BaIr2Cd (space group R-3m) by DFT-HSE06 -> K_0 86 GPa
Zn2SnS4 (space group I-4), on the lattice of Zn2SnSe4 by SevenNet-l3i5+D3(BJ) (machine-learned potential) -> min. optical phonon freq. at Γ (imag. as negative) 84.61 1/cm
LiAsF₆ (space group Fm3̄m) by DFT-HSE06 -> theoretical minimum vertical band gap 8.166 eV
inverse perovskite InSc₃N by MACE-MPA-0 (machine-learned potential) (remark: without LO-TO splitting) -> highest optical phonon frequency at Γ 378 1/cm
Eu2BiSb2 (space group Immm) by MACE-MPA-0 (machine-learned potential) -> K_0 44 GPa
ScTaMo4 (space group F-43m) by DFT-r2SCAN -> ρ(300 K) 14.2 μΩ·cm
AsSBr (space group P6₃mc) by r2SCAN+D3(BJ) -> directionally averaged hole effective mass (harmonic mean) 0.971 m_e
Ru₃W (space group Pm3̄m) by r2SCAN+SOC -> ΔE_f -0.01 eV atom⁻¹
SnMgCuAgTe₄ (space group I4̄), +1% uniaxial strain along [001] by DFT-r2SCAN (remark: without LO-TO splitting) -> highest optical phonon frequency at Γ 255 1/cm
InPtZrLi (space group F4̄3m), -1% biaxial strain in the (001) plane by MS2 -> theoretical E_gap 1.09 eV
BaK₂O₂ (space group P3̄m1) by DFT-PBEsol -> second-order elastic constant C33 18.08 GPa, second-order elastic constant C44 24.44 GPa, Voigt-Reuss-Hill Poisson ratio ν_VRH 0.247, longitudinal sound speed in the polycrystalline material 3.529 km/s, polycrystalline transverse sound velocity 2.046 km/s, Debye temperature derived from elastic moduli 244.3 K
Al₂Mn (space group P4/mmm) by DFT-HSE06 -> mean density of states in a window of roughly ±0.2 eV centred on E_F 0.334 states/eV per atom, spin polarization P close to the Fermi level -14.95 %, maximum local spin moment 3.562 μ_B
TiHf₂Se₃Te₃ (space group P3m1) by r2SCAN+D3(BJ) -> unit cell dimension a 3.788 Å, lattice constant c 19.47 Å, density ρ 7.034 g/cc, average nearest-neighbour interatomic distance 2.722 Å, minimum first-shell distance around Se 2.650 Å, distance from Se to its farthest first-shell neighbor 2.677 Å
θ-MnN by MACE-MPA-0 (machine-learned potential) -> average volume per atom 9.1 Å3/atom
Ag₄CuRh (space group Pmmm) by PBEsol+DMFT -> highest long-lived on-site d-electron moment in the paramagnetic (PM) phase 0.267 μ_B, largest instantaneous d-shell magnetic moment 1.177 μ_B, mass enhancement m*/m 1.301
3C-SiC (space group F-43m), -0.5% biaxial strain in the (111) plane by DFT-r2SCAN (remark: without LO-TO splitting) -> highest optical phonon frequency at Γ 809 1/cm; vs lab value: unstrained SiC (3C (zinc blende), F-43m): highest zone-centre phonon 797.5 cm⁻¹ (292 K, FTIR reflectance)
AlHf₄TiC₂ (space group P6̄m2) by DFT-HSE06 -> average volume per atom 16.7 Å3/atom
AgMn2GaSe4 (space group I-42m), on the lattice of AgCd2GaSe4 by DFT-r2SCAN -> min. optical phonon freq. at Γ (imag. as negative) 46.72 1/cm
ordered Ta₀.₇₅Nb₀.₂₅S₂ (space group R3̄m) by vdW-DF-cx -> average volume per atom 19.1 Å3/atom
SrPdTe (space group F-43m), on the lattice of CaPdTe by GW (G0W0@r2SCAN) -> theoretical minimum vertical band gap 1.163 eV
HgInF₃ (space group Pm3̄m) by DFT-PBEsol -> Voigt-Reuss-Hill Poisson ratio ν_VRH 0.435
RbF2 (space group I4/mmm), +3% uniaxial strain along [100], other dimensions held by DFT-PBEsol -> min. optical phonon freq. at Γ (imag. as negative) 76.51 1/cm
BiCa₂Sb₂ (space group Immm), +2.4% biaxial strain in the (100) plane by SCAN -> mean density of states in a window of roughly ±0.2 eV centred on E_F 0.420 states/eV per atom
ordered MoSSe₀.₅Te₀.₅ (space group P1) by r2SCAN+D3(BJ) -> average volume per atom 20.2 Å3/atom
TiSn2O6 (space group P-31m), on the lattice of ZrSn2O6 by DFT-PBEsol -> theoretical E_gap 2.06 eV
MoTa2W3 (space group Amm2) by DFT-HSE06 -> mean density of states in a window of roughly ±0.2 eV centred on E_F 0.379 states/eV per atom
Ga₃P₂As (space group Pmm2) by PET-OMAD-S (machine-learned potential) -> ΔE_f -0.37 eV atom⁻¹
Zn3Al (space group C2/m), +2% biaxial strain in the (010) plane by DFT (LDA) (remark: doubtful) -> Fermi-surface average of v_F 13.37 10⁵ m/s, strain energy 4.621 meV per atom
B₃PAsSb (space group Cm), +0.8% uniaxial strain along [100] by DFT-r2SCAN -> distance from Sb to its farthest first-shell neighbor 2.289 Å, ⟨ε_⊥⟩ -0.084 %
AlGa₂PSb₂ (space group P3m1) by WC -> theoretical E_gap 0.00 eV
SnCaS₂ (space group P4/mmm) by BEEF-vdW -> average volume per atom 24.8 Å3/atom
IrAl5 (space group Pmmm), +0.8% biaxial strain in the (010) plane by DFT-HSE06 -> min. optical phonon freq. at Γ (imag. as negative) 108.5 1/cm